Computed values

NiAs-type PtSn / AM05 / ΔE_f -0.58 eV per atom [measured: formation enthalpy -117 kJ/mol (give or take 0.022, at 298 K, by direct calorimetry)]
trigonal S3Se2TeTi3 (P3m1) / DFT (LDA) (remark: doubtful: it includes the strain energy of another functional's geometry) / ΔE_f -1.09 eV per atom
orthorhombic AlHfPd6 (Cmmm), Cmmm order / DFT-PBEsol / ΔE_f -0.77 eV per atom
orthorhombic Ag3AsBa2Sb2Sr (Amm2) / SCAN (remark: doubtful: it includes the strain energy of another functional's geometry) / ΔE_f -0.73 eV per atom
monoclinic GeSSe3Sn (P21/m) / DFT-r2SCAN (remark: doubtful: it includes the strain energy of another functional's geometry) / ΔE_f -0.29 eV per atom
tetragonal CuMoNi2 (P4/mmm) / DFT-PBEsol / ΔE_f -0.02 eV per atom
ZrSiO4 (Pmmm) / DFT-PBEsol / ΔE_f -2.85 eV per atom [measured: ZrSiO4 (zircon, I41/amd): formation enthalpy -2033.4 kJ/mol (298 K)]
tetragonal carbon ditelluride (P42/mnm) / DFT-PBEsol (remark: doubtful: it includes the strain energy of another functional's geometry) / ΔE_f 1.34 eV per atom
rhombohedral Ga3NiZr2 (R-3m) / DFT-r2SCAN / ΔE_f -0.61 eV per atom
tetragonal AlCHf4N4 (I4mm) / DFT-PBEsol / ΔE_f -1.60 eV per atom
monoclinic Cl2HgO2Pb2 (C2/m) / mBEEF (remark: doubtful: it includes the strain energy of another functional's geometry) / ΔE_f -1.10 eV per atom
Fr3Rb2AgSbP (R3m) / DFT-r2SCAN / ΔE_f -0.40 eV per atom
rhombohedral S6Se2TiW3 (R-3m) / PET-OMAD-S (machine-learned potential) / ΔE_f -0.67 eV per atom
trigonal F6NaRbRu (P312) / WC (remark: doubtful: it includes the strain energy of another functional's geometry) / ΔE_f -2.29 eV per atom
triclinic Ag5AuCu2 (P1) / MACE-MPA-0 (machine-learned potential) / ΔE_f 0.03 eV per atom
rhombohedral BaSiZn2 (R3m) / PET-OMat-S (machine-learned potential) / ΔE_f -0.18 eV per atom
tetragonal Ag2GdIn (P4/mmm), P4/mmm order with 67% unlike pairs / DFT-HSE06 (remark: doubtful: it includes the strain energy of another functional's geometry) / ΔE_f -0.20 eV per atom
cubic Co8Fe4Si3Sn (Pm-3m) / DFT-r2SCAN / ΔE_f -0.32 eV per atom
cubic DyHgPb (F-43m) / DFT-PBEsol / ΔE_f -0.40 eV per atom
triclinic AgGaOS (P1), P1 order with 55% unlike pairs / SevenNet-0 (machine-learned potential) (remark: doubtful: a label or description may not fit the structure that was computed) / ΔE_f -0.83 eV per atom
rhombohedral Pb3S4SeZn2 (R3m) / DFT-PBEsol / ΔE_f -0.47 eV per atom
tetragonal AuCrZr2 (P4/mmm) / DFT-PBEsol / ΔE_f -0.22 eV per atom
tetragonal Au3Co (I4/mmm) / r²SCAN-L (remark: not the ground state; doubtful: it includes the strain energy of another functional's geometry) / ΔE_f 0.23 eV per atom
Ga5Al3P6As2 (Cm) / rSCAN (remark: doubtful: it includes the strain energy of another functional's geometry) / ΔE_f -0.58 eV per atom